Simulation summary

compound  space group  system  functional  remark  result  experiment
antiperovskite tetramanganese nitride  Pm-3m  under uniaxial strain of +0.5% in the [001] direction  PET-OMat-S (machine-learned potential)  -  lowest optical phonon at the zone centre (negative if imaginary) 87.78 cm⁻¹  -
Ga2GeSe  I-42d  at 6 GPa  revM06  -  calculated smallest direct gap 3.168 eV  -
F6 Tl2 V1  Fm-3m  under uniaxial strain of +0.8% in the [111] direction  PBEsol  -  lattice constant a 8.498 Å; density 6.209 g/cm³; mean distance to the nearest neighbour 2.104 Å; shortest distance from Tl to its first shell of neighbours 3.007 Å; longest distance from Tl to its first shell of neighbours 3.029 Å; mean transverse strain -0.294 %  -
weberite-type Y3TaO7  C2221  -  r2SCAN+rVV10  -  formation energy -3.78 eV per atom  -
Al2 Bi3 Ga3 P2  R3m  -  PET-MAD-S 1.6 (machine-learned potential)  -  bulk modulus 52 GPa  -
α-copper gallium oxide  -  under 7.5 GPa  PBEsol  -  volume 10.4 Å³ per atom  CuGaO2 (R-3m) at ambient pressure: volume 11.32 Å³/atom (diffraction)
Mo3 Ta1 Zr2  P2/m  -  MS-PBEl  doubtful: it includes the strain energy of another functional's geometry  formation energy 0.08 eV per atom  -
brownmillerite-type Sr2In2O5  -  -  DSH  -  calculated smallest direct gap 3.603 eV  -